Calculated properties

When FeO(OH) in Cmc2_1, #36 is calculated with hybrid DFT (HSE06), the theoretical monolayer energy gap is 3.34 eV. When antipolar orthorhombic ZrO2 is calculated with DFT (r2SCAN), the atomic volume is 11.3 A^3/atom. Measurements on ZrO2 (P21/c) find a volume of 11.88 Å³/atom (diffraction). We ran DFT (r2SCAN) on the (010) surface of Cu6Zn3Sn3Se4S8 in Cm (ending in Cu2S2 (out of Cu6S6) over Zn3Sn3Se4S2, from the bulk band edges) and found that its ionization energy is 5.34 eV. We ran DFT (r2SCAN) on anti-CdI2-type Ag2F (0001) (a half layer of F termination above Ag) and found that its surface energy σ is 0.76 J/m^2. When antisite antimony on the indium sublattice in InSbO4 in P2_1/c, #14 is calculated with r²SCAN with HSE06 band edges (remark: further charges may be stable), the (+1/+2) double donor level above the valence band is 2.64 eV, the (+1/+2) double donor level below the conduction band is 0.10 eV, the (0/+1) donor level above the valence band is 2.71 eV and the (0/+1) donor level below the conduction band is 0.02 eV. We ran DFT (r2SCAN) on a pair made of an aluminum-on-silicon substitution and a hafnium-on-silicon substitution in low quartz (SiO2) and found that its binding energy of the complex for (Al_Si–Hf_Si)[0] from Al_Si[0] + Hf_Si[0] (isolated defects minus complex) is -0.06 eV and its binding energy of the complex for (Al_Si–Hf_Si)[-1] from Al_Si[-1] + Hf_Si[0] (isolated defects minus complex) is -0.16 eV. We ran r²SCAN with HSE06 band edges on Al on Zn's site in chalcopyrite ZnGeP2 in I-42d (in the growth that favours it most) (remark: further charges may be stable) and found that its formation energy ΔEf with the Fermi level at the center of the bandgap is 0.30 eV. We ran r²SCAN with HSE06 band edges on Fe on La's site in hexagonal La2O3 in P-3m1 (remark: further charges may be stable) and found that its zero-phonon transition energy for hole capture by the q = -1 defect is 3.32 eV, its structural relaxation energy after a defect of charge -1 captures a hole is 1.54 eV, its mean energy of the phonons coupled to hole capture by a centre of charge -1 is 36 meV, its lower-bound Huang-Rhys factor for capture of a hole by the defect with charge -1 is 43.2, its classical energy barrier for hole capture by multiphonon emission at charge -1 is 0.51 eV and its peak emission energy Eem for hole capture at charge -1 (if radiative) is 1.78 eV. When an oxygen-site vacancy in garnet-type Ca3In2Si3O12 is calculated with DD-RSH-CAM (remark: further charges may be stable), the (0/+2) transition level above the valence band is 4.80 eV and the (0/+2) transition level below the conduction band is 2.73 eV. We ran r²SCAN+rVV10 on the (011) surface of KCeSiS4 in P21/m (ending in KS over S) and found that its displacement of surface sulfur atoms away from the middle of the slab is -0.21 angstrom and its displacement of surface potassium atoms away from the middle of the slab is -0.06 angstrom. When Ba2YCu4O8 (010) in Cmmm, #65 (Ba termination above O and, on the other side, Cu termination above 2 O) is calculated with DFT (r2SCAN), the surface energy γ̄ (mean of top and bottom surfaces) is 0.83 J/m^2 and the mean tensile surface stress τ (in-plane average) is 1.4 N/m. We ran DFT (r2SCAN) on CaAg2IrF8 (10-1) in P2/m, #10 (2 F termination above F) and found that its work function φ is 6.56 eV.